| Crystal | Symmetry | System | Theory | Result | experiment |
|---|---|---|---|---|---|
| CrPbKF6 | P-31c | - | r2SCAN+U | hole mass (in the ab plane) 5.5 m_e; hole mass (along c) 4.9 m_e | - |
| ZnBaO2 | Pna21 | - | r2SCAN shifted to the HSE06 gap | onset of direct absorption at 1 per μm 3.90 eV; calculated onset above band gap 0.13 eV; onset of direct absorption at 10 per μm 4.88 eV; direct absorption at 589 nm 0.00 per μm; efficiency of an ideal solar cell 0.5 μm thick by direct absorption 0.1 % | - |
| C8H12Br2N5ORe | P-1 | - | r2SCAN+rVV10 shifted to the HSE06 gap | refractive index at long wavelengths 1.88; electronic permittivity 3.53; refractive index at 589 nm 1.95; birefringence at long wavelengths 0.175; birefringence at 589 nm 0.218; Abbe number 16 | - |
| Hf2Al3 | P4/m | - | r2SCAN | shear modulus 82.1 GPa; Young's modulus 199 GPa; Poisson ratio 0.21; density 8.08 g/cm³; hydrostatic bulk modulus 114 GPa; universal anisotropy index 0.33 | Hf2Al3 (Fdd2): density 8.036 g/cm³ (X-ray) |
| PuCu5Br12 | C2/m | - | r2SCAN+U+rVV10 | volume 25.7 Å³/atom | - |
| CrRb5Cl8 | Cmmm | - | r2SCAN+U+rVV10 shifted to the HSE06 gap | refractive index at 589 nm (along a) 1.56; refractive index at 589 nm (along b) 1.56; refractive index at 589 nm (along c) 1.57 | - |
| UGdSr2O6 | Fm-3m | - | r2SCAN+U | sizes of spin moments (with spin-orbit coupling, Gd) 6.77 μB; sizes of spin moments (with spin-orbit coupling, U) 0.82 μB; net spin moment (with spin-orbit coupling) 7.92 μB per formula unit | - |
| Sb8Te9 | R-3m | Sb-121 Moessbauer spectrometry | r2SCAN+rVV10 | mean isomer shift against InSb -5.29 mm/s | - |
| Rb2ThPuSe4 | P2/m | - | r2SCAN+rVV10 | field gradient Vzz (Th) -9.69 ×10²¹ V/m²; field gradient's asymmetry (Th) 0.99; quadrupole coupling size (Th) 729 MHz; highest NQR line (Th) 193 MHz | - |
| W3Mo4 | I4/mmm | - | r2SCAN | formation energy 0.00 eV/atom | - |
| MgSrSe2 | R-3m | - | r2SCAN+rVV10 | hole mass (in the ab plane) 1.0 m_e; hole mass (along c) 0.28 m_e | - |
| RhLa2Si2 | C2/m | - | r2SCAN | shear modulus 41.5 GPa; Young's modulus 105 GPa; Poisson ratio 0.26; density 6.32 g/cm³; hydrostatic bulk modulus 72.3 GPa; universal anisotropy index 0.65 | - |
| Mn5TiP6O24 | P1 | - | r2SCAN+U | mean Bader charge (Mn) 1.88 e; mean Bader charge (Ti) 2.49 e; mean Bader charge (P) 3.90 e; mean Bader charge (O) -1.47 e | - |
| Sc4Y5 | P63/mcm | - | r2SCAN | interband ε2 (3 eV) 9.4; interband ε2 (5 eV) 3.8 | - |
| In2TlKCl8 | I-4 | - | r2SCAN+rVV10 | nearest neighbours (In–Cl) 2.39 Å; nearest neighbours (K–Cl) 3.18 Å; nearest neighbours (Tl–Cl) 3.21 Å | - |
| orthorhombic GaAgS2 | - | - | HSE06 | calculated band gap 2.39 eV | GaAgS2 (Pna21): band gap 2.7 eV (nanostructure, 295 K, optical absorption) |